First-principles data

InNiPtMg (space group F-43m, #216), at 2 GPa
functional: PBEsol
density of states within about 0.2 eV of the Fermi level: 0.503 states/eV per atom
mean Fermi velocity: 6.760 10⁵ m/s

HgCd2MgTe4 (space group P3m1, #156), P3m1 order with 40% unlike pairs
functional: LDA
energy relative to the P3m1 order with 20% unlike pairs: -0.798 meV/atom

Sr2Ge3Se8 (space group C2/m, #12)
functional: r2SCAN
shortest distance from Ge to its first shell of neighbours: 2.534 Å
longest distance from Ge to its first shell of neighbours: 2.682 Å

BiNa2Rb (space group Fm-3m, #225)
functional: WC
shear modulus (Hill average): 11.50 GPa
Young's modulus (Hill average): 28.07 GPa
elastic constant C11: 29.32 GPa
elastic constant C12: 10.45 GPa
elastic constant C44: 13.12 GPa
Poisson's ratio (Hill average): 0.221

RbInBiH (space group P3m1), on the lattice of RbGaBiH
functional: MACE-MPA-0 (machine-learned potential)
bulk modulus: 35 GPa

Fe3TiHfAs2 (space group R3m, #160)
functional: HSE06
theoretical smallest direct gap: 1.742 eV
median energy of the optical transitions: 3.974 eV

CoP2O6 (space group P-31m, #162)
functional: WC
remark: not the ground state
largest spin moment on one atom: 2.560 μB

Rb3CsP2F10 (space group Pmm2, #25)
functional: HSE06
volume: 20.3 Å³ per atom

rutile SnO2 (space group P42/mnm), -0.8% uniaxial strain along [110]
functional: PET-MAD-S 1.6 (machine-learned potential)
volume: 12.0 Å³ per atom
experiment: unstrained SnO2 (P42/mnm): volume = 11.91 Å³/atom (diffraction)

SbB4N5 (space group I-4, #82), on the lattice of AlB4N5
functional: GFN1-xTB (tight binding)
elastic constant C11: 330.0 GPa
elastic constant C12: 475.8 GPa
elastic constant C13: 300.3 GPa
elastic constant C33: 589.8 GPa
elastic constant C44: 149.1 GPa

NiGa3 (space group P42/mnm)
functional: r2SCAN
volume: 15.8 Å³ per atom

AlVZnO4 (space group Imma, #74), spins ferromagnetic
functional: r2SCAN
theoretical band gap: 0.00 eV

AlIn5P5Sb (space group Pmm2, #25), -1% uniaxial strain along [100]
functional: PBEsol
remark: doubtful: the gap is so narrow that the bands may be inverted
mean electron effective mass: 0.05 electron masses

Al4Sc2InN7 (space group R3m, #160), -2% biaxial strain in the (0001) plane
functional: GW (G₀W₀@HSE06)
theoretical smallest direct gap: 2.926 eV

InLi2KF6 (space group R-3, #148)
functional: PBEsol
volume: 15.0 Å³ per atom

Sc4Sb3Se (space group Cmmm, #65)
functional: PBEsol
volume: 23.3 Å³ per atom